Computed values

Task: estimate the GGA-PBEsol result for rhombohedral ZnBe (R-3m).
Answer: density 5.661 g/cm^3, nearest-neighbor distance averaged over all atoms 2.376 angstrom, unit-cell parameter a 4.487 angstrom, unit cell dimension c 11.26 angstrom, average distance from Be to its 12 nearest neighbors 2.456 angstrom and average distance from Zn to its 12 nearest neighbors 2.588 angstrom

Task: estimate the GGA-PBE result for cubic ordered GaAs0.25P0.75 (P-43m).
Answer: density 4.309 g/cm^3, nearest-neighbor distance averaged over all atoms 2.402 angstrom, unit-cell parameter a 5.563 angstrom, average distance from P to its 4 nearest neighbors 2.395 angstrom and average distance from As to its 4 nearest neighbors 2.452 angstrom

Q: What does r²SCAN give for trigonal Al3Ga3As3Sb2P (P31m)?
A: The density is 4.502 g/cm^3, the nearest-neighbor distance averaged over all atoms is 2.452 angstrom, the unit-cell parameter a is 7.069 angstrom, the unit cell dimension c is 6.728 angstrom, the average distance from Sb to its 4 nearest neighbors is 2.628 angstrom and the average distance from P to its 4 nearest neighbors is 2.366 angstrom.

Task: estimate the GGA-PBE result for trigonal ZnPbO2 (P3121).
Answer: density 7.826 g/cm^3, nearest-neighbor distance averaged over all atoms 2.085 angstrom, unit-cell parameter a 5.812 angstrom, unit cell dimension c 6.628 angstrom and average distance from Pb to its 4 nearest neighbors 2.503 angstrom

Q: What does GGA-PBE give for KScHfSnO6 (Pm)?
A: The density is 5.579 g/cm^3, the nearest-neighbor distance averaged over all atoms is 2.082 angstrom, the unit-cell parameter a is 5.131 angstrom, the lattice parameter b is 3.522 angstrom, the unit cell dimension c is 7.860 angstrom and the lattice angle β of the conventional cell is 90.08 degrees.

Task: estimate the r²SCAN result for Ge (Ia-3).
Answer: density 5.711 g/cm^3, nearest-neighbor distance averaged over all atoms 2.429 angstrom, unit-cell parameter a 6.965 angstrom and average distance from Ge to its 4 nearest neighbors 2.489 angstrom
In experiments on Ge (Ia-3), the density is 5846 kg/m³ (δ, cubic, metastable, decompressed from high pressure) and a = 6.932 Å.

Task: estimate the PBE+D3(BJ) result for monoclinic Bi3SbSe3Te3 (Cm).
Answer: density 7.450 g/cm^3, nearest-neighbor distance averaged over all atoms 2.928 angstrom, unit-cell parameter a 19.77 angstrom, lattice parameter b 4.238 angstrom, unit cell dimension c 7.338 angstrom and lattice angle β of the conventional cell 97.13 degrees

Q: What does LDA give for tetragonal ordered K1.5Na0.5Ga3 (I4mm)?
A: The density is 3.796 g/cm^3, the nearest-neighbor distance averaged over all atoms is 2.782 angstrom, the unit-cell parameter a is 5.984 angstrom, the unit cell dimension c is 13.65 angstrom, the ⟨d_NN⟩ for K is 3.227 angstrom and the ⟨d_NN⟩ for Na is 3.067 angstrom.

Q: What does r²SCAN give for monoclinic AlGaInSb2As (Pm)?
A: The density is 5.084 g/cm^3, the nearest-neighbor distance averaged over all atoms is 2.591 angstrom, the unit-cell parameter a is 7.523 angstrom, the lattice parameter b is 4.329 angstrom, the unit cell dimension c is 10.63 angstrom and the lattice angle β of the conventional cell is 90.00 degrees.

Q: What does r²SCAN give for In2Al8P5Sb4As (Cm)?
A: The density is 3.864 g/cm^3, the nearest-neighbor distance averaged over all atoms is 2.460 angstrom, the unit-cell parameter a is 21.53 angstrom, the lattice parameter b is 4.132 angstrom, the unit cell dimension c is 11.67 angstrom and the lattice angle β of the conventional cell is 105.9 degrees.

Task: estimate the LDA result for TaZrNb2W2 (Pmma).
Answer: density 12.84 g/cm^3, nearest-neighbor distance averaged over all atoms 2.791 angstrom, unit-cell parameter a 5.354 angstrom, lattice parameter b 5.288 angstrom, unit cell dimension c 7.544 angstrom and average distance from Ta to its 16 nearest neighbors 3.147 angstrom

Task: estimate the GGA-PBE result for monoclinic GaAlIn6Te7S (Cm) (remark: doubtful).
Answer: density 5.640 g/cm^3, nearest-neighbor distance averaged over all atoms 2.854 angstrom, unit-cell parameter a 12.09 angstrom and lattice parameter b 12.03 angstrom